When SnGeSi14 (space group P-4m2) is calculated with GGA-PBEsol, the volume per atom is 21 Å^3/atom.
When Cs2NaBiI6 (space group Fm-3m, cubic) is calculated with GGA-PBE, the volume per atom is 49 Å^3/atom.
When FeCo4 (space group I4/mmm) is calculated with MEAM (force field), the volume per atom is 11 Å^3/atom.
When In2Ga2AlN5 (space group R3m, rhombohedral) (+3% uniaxial strain parallel to [11-20]) is calculated with DFT-LDA, the volume per atom is 10 Å^3/atom.
Experimentally, CuAlO2 (R-3m) has a volume of 10.04 Å³/atom (diffraction). We ran GGA-PBEsol on CuAlO2 (space group P4mm, tetragonal) and found that its volume per atom is 10 Å^3/atom.
We ran GFN1-xTB (tight binding) on Ga6AlAs6Sb (space group Cm, monoclinic) (biaxially strained by +0.8% in the (001) plane) and found that its volume per atom is 25 Å^3/atom.
When HfZr2TiO8 (space group Pm, monoclinic) (biaxially strained by -1.5% in the (100) plane) is calculated with PET-OMat-S+D3(BJ) (machine-learned potential), the volume per atom is 11 Å^3/atom.
We ran PET-OMat-S (machine-learned potential) on BaZnVO4 (space group I4mm, tetragonal) (external pressure of 2.5 GPa) and found that its volume per atom is 15 Å^3/atom.